DFT results

formula & symmetry & system & functional & remark & result & experiment \\
\hline
skutterudite CoP3 & - & tellurium dopant on a phosphorus site (Te_P), doped with 8.33% tellurium & DFT-PBE & - & unit-cell parameter a 7.857 Å; average distance from the impurity site to the 4 nearest atoms 2.467 Å; per-atom volume change ΔV/V0 5.460 % & - \\
Mg4TeSe3 & P-43m & As substituting for Se, 1 in 12 & DFT-PBEsol & - & energy of substitution 2.82 eV & - \\
CoFe & R-3m & (11-20) surface, 8.9 Å film & DFT-PBE & - & D(E) averaged from about 0.2 eV below to about 0.2 eV above EF 1.193 states/eV per atom; spin polarisation of the electronic states near the Fermi level -70.48 %; largest local spin magnetic moment μ_spin 2.964 μB & - \\
sillimanite (Al2SiO5) & Pnma & neutral O vacancy (next to 1 Al and 1 Si), 32-atom cell & DFT-r2SCAN & - & calculated widest DOS gap near the Fermi level EF 5.233 eV; calculated occupied-unoccupied gap 5.233 eV & undoped Al2SiO5 (Pnma): band gap = 9.1 eV (single crystal, XPS valence edge plus core-level electron energy loss onset) \\
KRbHfCl6 & F-43m & - & DFT (LDA) & doubtful & direction-averaged hole mass mh (harmonic mean) 1.753 mₑ & - \\
GaAl4As3Sb2 & Cm & Si substituting for Sb (site 1 of 2), 1 in 6 & optB88-vdW & doubtful: it includes the strain energy of another functional's geometry & energy of substitution 0.82 eV & - \\
Ag3In2BiO6 & C2/m & - & DFT-PBE & - & vL (polycrystal) 4.344 km/s; polycrystalline transverse sound velocity 1.941 km/s; Debye temperature derived from elastic moduli 256.4 K & - \\
rhombohedral ordered Hf0.5Zr0.5C & R-3m, #166 & - & PET-MAD-S 1.6 (machine-learned potential) & - & formation energy -1.09 eV/atom & - \\
orthorhombic FeCoNi2 & Pmm2, #25 & - & MEAM (force field) & - & wavenumber of the lowest-lying optical phonon at the Brillouin zone centre (negative if imaginary) 154.5 1/cm & - \\
chalcopyrite LiInTe2 & - & (110) surface, thickness t = 9.2 Å & DFT-PBE & - & average nearest-neighbor distance 2.748 Å; film thickness t from the outermost nuclear positions 7.667 Å; smallest interatomic separation 2.677 Å & - \\
trigonal ordered Hf0.5Ti0.5SSe & P3m1, #156 & - & DFT-r2SCAN & - & calculated widest DOS gap near the Fermi level EF 0.317 eV; calculated occupied-unoccupied gap 0.317 eV & - \\
hexagonal CaCuP & P63/mmc, #194 & zinc dopant on a copper site (Zn_Cu), substitution level 1/8 & DFT (LDA) & doubtful & D(E) averaged from about 0.4 eV below to about 0.4 eV above EF 0.239 states/eV per atom & - \\
MgZn2O3 & P3m1 & neutral Zn vacancy (site 2 of 4), 36-atom cell & DFT-r2SCAN & - & average outward relaxation of the first-neighbor shell around the defect 0.287 Å; maximum host-atom displacement Δr_max 0.315 Å & - \\
orthorhombic ordered InP0.5As0.25Sb0.25 & Pmm2, #25 & neutral arsenic antisite on the indium site (As_In) (next to 2 P and 2 Sb), 32-atom simulation cell & DFT-PBEsol & - & average outward relaxation of the first-neighbor shell around the defect -0.042 Å; maximum host-atom displacement Δr_max 0.148 Å & - \\
trigonal Na2PdC2 & P-3m1, #164 & (11-20) surface, thickness t = 4.5 Å & PET-MAD-S 1.6+D3(BJ) (machine-learned potential) & - & specific surface energy 0.59 J m⁻² & - \\
Sb2TeSe2 & - & freestanding sheet & PET-OMat-S+D3(BJ) (machine-learned potential) & - & formation energy -0.08 eV/atom & - \\
orthorhombic CrB & - & (001) surface, thickness t = 8.7 Å & WC & doubtful: it includes the strain energy of another functional's geometry & specific surface energy 4.24 J m⁻² & - \\
4H-ZnS & P63mc & In substituting for Zn (site 2 of 2), 6.25% In & DFT-r2SCAN & doubtful: the moment doesn't fit the electron count, so bands are partly filled on this k-mesh & total spin magnetic moment of the cell 0.667 μB; largest local spin magnetic moment μ_spin 0.127 μB & - \\
orthorhombic KLaTi2O6 & Pmm2, #25 & hydrogen dopant on an oxygen site (H_O) (site 4 of 4), substitution level 1/24 & MACE-MPA-0 (machine-learned potential) & - & energy of substitution 3.29 eV & - \\
HgZnSSe & P3m1 & neutral S interstitial, 36-atom cell & DFT-HSE06 & - & calculated widest DOS gap near the Fermi level EF 1.171 eV; calculated occupied-unoccupied gap 1.171 eV & - \\
antifluorite Rb2Se & - & (110) surface, thickness t = 5.7 Å & DFT-r2SCAN & - & specific surface energy 0.22 J m⁻² & - \\
rhombohedral BiSbSe2Te & R3m, #160 & freestanding sheet, layer count 1 & r²SCAN+D3(BJ) & - & ionization potential 5.80 eV & - \\
rhombohedral Sn3S5Se & R3, #146 & - & HSE06@PBE & - & calculated lowest direct bandgap 2.059 eV & - \\
orthorhombic ordered W0.5Mo0.5O3 & Amm2, #38 & neutral tungsten antisite on the molybdenum site (W_Mo), 32-atom supercell, referenced to the pure elements & rev-vdW-DF2 & - & defect formation enthalpy ΔHf -0.59 eV & - \\
trigonal ordered Cd0.5Zn0.5S & P3m1, #156 & (11-20) surface, thickness t = 5.9 Å & DFT-PBEsol & - & average nearest-neighbor distance 2.323 Å; film thickness t from the outermost nuclear positions 4.378 Å; smallest interatomic separation 2.241 Å & - \\
trigonal VMoAs2 & P-3m1, #164 & (10-10) surface, thickness t = 5.7 Å & DFT (LDA) & - & D(E) averaged from about 0.2 eV below to about 0.2 eV above EF 0.906 states/eV per atom & - \\
rhombohedral ScGa3O6 & R-3, #148 & - & DFT-r2SCAN & - & conduction-band effective mass 0.36 mₑ & - \\
Co4CuSi7 & P-43m & - & DFT-PBE & - & D(E) averaged from about 0.4 eV below to about 0.4 eV above EF 0.481 states/eV per atom; excess enthalpy over a mechanical mixture of Fm-3m CoSi2 and Fm-3m CoCu2 -24.24 meV atom⁻¹ & - \\
orthorhombic TiTaGe2Si2 & F222, #22 & - & PET-OMAD-S (machine-learned potential) & - & average volume per atom 14.9 A^3/atom & - \\
theta-TaN & - & (11-20) surface, thickness t = 7.3 Å & optB86b-vdW & doubtful: it includes the strain energy of another functional's geometry & specific surface energy 3.59 J m⁻² & - \\
rhombohedral ordered Hg0.5Zn0.5Se0.5Te0.5 & R3m, #160 & - & Stillinger-Weber (force field) & - & average volume per atom 27.7 A^3/atom & - \\
rock-salt NaCl & - & (110) surface, thickness t = 11.9 Å & PBE+D3 & - & calculated band gap 4.30 eV & bulk NaCl (cubic, Fm-3m): band gap = 8.8 eV \\